L12 Ni3Fe, at 7.5 GPa by MACE-MPA-0 (machine-learned potential) => cell volume per atom 10.8 A^3/atom [observed: Ni3Fe (Pm-3m) at ambient pressure: volume = 11.14 Å³/atom (diffraction)]
rutile SnO2 in P42/mnm by DFT (PBE) => cell volume per atom 12.5 A^3/atom [observed: volume = 11.97 Å³/atom (diffraction)]
In2BP2As in P-3m1 by DFT (LDA) => cell volume per atom 17.0 A^3/atom
GaTaO4 in I4_1/amd by AM05 => cell volume per atom 11.1 A^3/atom
AlB2-type ErSi2, +2% uniaxial strain along [0001] by MACE-MPA-0 (machine-learned potential) => cell volume per atom 19.0 A^3/atom
paraelectric LiNbO3, +2% uniaxial strain along [1-100] by DFT (PBEsol) => cell volume per atom 10.7 A^3/atom [observed: unstrained LiNbO3 (R-3c): volume = 10.29 Å³/atom (diffraction)]
In3SbAs2 in P3m1 by PET-OMAD-S (machine-learned potential) => cell volume per atom 30.3 A^3/atom
HfWO5 in Pmm2 by DFT (PBE) => cell volume per atom 13.7 A^3/atom
TiPdSi2 in P21/m by PET-OMAD-S (machine-learned potential) => cell volume per atom 14.6 A^3/atom
LaNbO4 in P2/c by WC => cell volume per atom 13.6 A^3/atom [observed: LaNbO4 (C2/c): volume = 13.85 Å³/atom (diffraction)]
Mg4SeTe3 in P-4m2 by DFT (PBE) => cell volume per atom 32.4 A^3/atom
BeCdSeTe in P3m1 by PET-MAD-S 1.6 (machine-learned potential) => cell volume per atom 25.6 A^3/atom
MgZn2O3 in P3m1, -3% biaxial strain in the (10-10) plane by DFT (LDA) => cell volume per atom 11.2 A^3/atom
Mg3ZnO4 in Cmmm, +2.4% biaxial strain in the (001) plane by rigid-ion Morse (force field) => cell volume per atom 9.7 A^3/atom
In5P3As2 in Cm by DFT (PBEsol) => cell volume per atom 26.5 A^3/atom
Hg2Zn2SeTe3 in Pm, -2% biaxial strain in the (001) plane by Stillinger-Weber (force field) => cell volume per atom 28.8 A^3/atom
CsCl-type CoSi in Pm-3m by DFT (r2SCAN) => cell volume per atom 10.6 A^3/atom
Ti8C5 in R-3m, -2.4% biaxial strain in the (0001) plane by GFN1-xTB (tight binding) => cell volume per atom 11.5 A^3/atom
Pd2Pt3 in I4/mmm by DFT (PBE) => cell volume per atom 15.5 A^3/atom
TiNb3 in P2/m by MACE-MPA-0 (machine-learned potential) => cell volume per atom 18.0 A^3/atom
CoPtCu in P3m1, +0.8% biaxial strain in the (0001) plane by EAM (force field) => cell volume per atom 12.5 A^3/atom
RuAl2 in I4/mmm, at 5 GPa by DFT (PBE) => cell volume per atom 13.6 A^3/atom
Li4SrSe2I2 in P4/mmm, +1% uniaxial strain along [110] by RPBE => cell volume per atom 30.9 A^3/atom
HfZrTa2Si4 in Pmmm by PET-MAD-S 1.6 (machine-learned potential) => cell volume per atom 16.8 A^3/atom
Si2GeO6 in C222, -2% biaxial strain in the (010) plane by DFT (PBEsol) => cell volume per atom 14.3 A^3/atom
Al2AsSb in R3m, +2% biaxial strain in the (11-20) plane by rVV10 => cell volume per atom 28.1 A^3/atom
ZrCo6Ge6 in P6/mmm, +2% biaxial strain in the (0001) plane by DFT (PBE) => cell volume per atom 13.7 A^3/atom [observed: unstrained ZrCo6Ge6 (P6/mmm): volume = 13.32 Å³/atom (diffraction)]
In5PAs4 in R3m by PET-OMAD-S (machine-learned potential) => cell volume per atom 27.7 A^3/atom
NiAl2 in P-3m1 by DFT (PBE) => cell volume per atom 13.8 A^3/atom
rock-salt AlSb in Fm-3m by RPBE => cell volume per atom 24.4 A^3/atom [observed: AlSb (F-43m): volume = 28.86 Å³/atom (diffraction)]
ScAlO3 in Cm, -2.4% uniaxial strain along [001] by DFT (PBEsol) => cell volume per atom 11.0 A^3/atom [observed: unstrained ScAlO3 (Pnma): volume = 9.30 Å³/atom (293 K, diffraction)]
ScLuTa2O8 in P2 by DFT (PBE) => cell volume per atom 12.4 A^3/atom